DFT results

According to r2SCAN, PrSnH in Cmcm has a volume of 20.4 Å³ per atom.
At the HSE06 level, Al3 C4 Lu1 Si1 in #156 shows a volume of 11.7 Å³ per atom.
Measurements on Ga2 Th1 (I41/amd) find a volume of 21.95 Å³/atom (diffraction). According to PBEsol, Ga2 Th1 in #141 has a volume of 21.6 Å³ per atom.
According to r2SCAN, Cu2 Ni5 V1 in #139 has a volume of 10.9 Å³ per atom.
At the PBEsol level, Ba15CuHf16O48 in I4mm shows a volume of 14.4 Å³ per atom.
At the HSE06 level, O7 Pb2 Ta2 in #36 shows a volume of 14.2 Å³ per atom.
Experimentally, Cu1 La1 O1 S1 (P4/nmm) has a volume of 17.00 Å³/atom (diffraction). According to r2SCAN, Cu1 La1 O1 S1 in #129 has a volume of 16.9 Å³ per atom.
Measurements on Cd2Ta2O7 (Fd-3m) find a volume of 12.71 Å³/atom (diffraction). At the r2SCAN level, pyrochlore Cd2Ta2O7 shows a volume of 12.8 Å³ per atom.